Computed values

When AlAgCo2 [Fm-3m] is calculated with PET-OMat-S (machine-learned potential) (remark: without LO-TO splitting), the top optical phonon is 275 cm⁻¹.
When GaBSb2 [P-4m2] is calculated with DFT (PBEsol) (remark: without LO-TO splitting), the top optical phonon is 513 cm⁻¹.
We ran DFT (PBE) on A-type Lu2O3 [P-3m1] (remark: without LO-TO splitting) and found that its top optical phonon is 522 cm⁻¹. As measured, Lu2O3 (Ia-3) has a highest zone-centre phonon of 612 cm⁻¹ (Raman).
When MgPbN2 [P3m1] (at 12 GPa) is calculated with SCAN (remark: without LO-TO splitting), the top optical phonon is 629 cm⁻¹.
When layered hexagonal aluminum nitride [P63/mmc] is calculated with PBE+D3 (remark: without LO-TO splitting), the top optical phonon is 692 cm⁻¹. As measured, AlN (F-43m) has a highest zone-centre phonon of 646 cm⁻¹ (film, infrared spectroscopic ellipsometry).
When Al4RuOs [C2/m] is calculated with PET-MAD-S 1.6 (machine-learned potential) (remark: without LO-TO splitting), the top optical phonon is 458 cm⁻¹.
We ran DFT (PBE) on Zn2SSe [P3m1] (at a pressure of 2 GPa) (remark: without LO-TO splitting) and found that its top optical phonon is 327 cm⁻¹.
We ran PET-MAD-S 1.6+D3(BJ) (machine-learned potential) on GeSSe [P3m1] (remark: without LO-TO splitting) and found that its top optical phonon is 364 cm⁻¹.
We ran PET-OMat-S (machine-learned potential) on Al3GaIn2N6 [Cm] (remark: without LO-TO splitting) and found that its top optical phonon is 741 cm⁻¹.
When MnMg7 [Fm-3m] is calculated with DFT (PBE) (remark: not the ground state; without LO-TO splitting), the top optical phonon is 277 cm⁻¹.
When cubic BaZrO3 [Pm-3m] (at 3 GPa) is calculated with rigid-ion Morse (force field) (remark: without LO-TO splitting), the top optical phonon is 847 cm⁻¹. In the lab, BaZrO3 (cubic perovskite, Pm-3m) at ambient pressure shows a highest zone-centre phonon of 516 cm⁻¹ (single crystal, infrared reflectivity with Kramers-Kronig analysis).
We ran PBE+D3(BJ) on Bi4O3Se3 [C2] (remark: without LO-TO splitting) and found that its top optical phonon is 405 cm⁻¹.
When RuZrSi2 [Pmn21] is calculated with PET-OMat-S (machine-learned potential) (remark: without LO-TO splitting), the top optical phonon is 394 cm⁻¹.
When tetragonal WSi2 [I4/mmm] (-3% uniaxial strain along [100], other dimensions held) is calculated with MACE-MPA-0 (machine-learned potential) (remark: without LO-TO splitting), the top optical phonon is 427 cm⁻¹. When WSi2 (I4/mmm) is measured, the highest zone-centre phonon is 450 cm⁻¹ (film, Raman scattering).
We ran RPBE on B2 RuAl [Pm-3m] (remark: without LO-TO splitting) and found that its top optical phonon is 302 cm⁻¹.
We ran r2SCAN meta-GGA on Cu2Ni [I4/mmm] (+1.6% equibiaxial strain in (001)) (remark: without LO-TO splitting) and found that its top optical phonon is 255 cm⁻¹.